Experimentally, unstrained CaNiSi2O6 (C2/c) has a volume of 10.89 Å³/atom (diffraction). CaNiSi2O6 [C2/c] (-2% uniaxial strain along [001]) was studied in rigid-ion Morse (force field), where its volume equals 11.0 Å³ per atom.
YF3 [Pm-3m] (started as Pm-3m) was studied in GW (G0W0@PBE), where its calculated smallest direct gap equals 11.24 eV.
Within PBE+D3(BJ), WMoSe4 [Pmmn] (-4.5% uniaxial strain along [001]) is found to have a lattice constant a of 3.314 Å, a lattice constant b of 12.84 Å, a lattice constant c of 5.425 Å, a density of 8.571 g/cm³, a mean distance to the nearest neighbour of 2.498 Å and a shortest distance from W to its first shell of neighbours of 2.498 Å.
Within HSE06@PBE, Li2TaNbO6 [R3] is found to have a calculated smallest direct gap of 6.047 eV.
Within DFT-PBE, WMo2N3 [P6_3/mmc] (at 2.5 GPa) is found to have a density of states within about 0.4 eV of the Fermi level of 0.466 states/eV per atom.
PbGa2H2 [P-3m1] was studied in LAK (remark: doubtful: it includes the strain energy of another functional's geometry), where its formation energy equals 0.18 eV per atom.
Within DFT-PBEsol, InGaSe3 [R32] (remark: doubtful) is found to have a density of states within about 0.2 eV of the Fermi level of 0.029 states/eV per atom.
CuWO4 [P-1] was studied in DFT-PBE, where its longest distance from Cu to its first shell of neighbours equals 1.995 Å.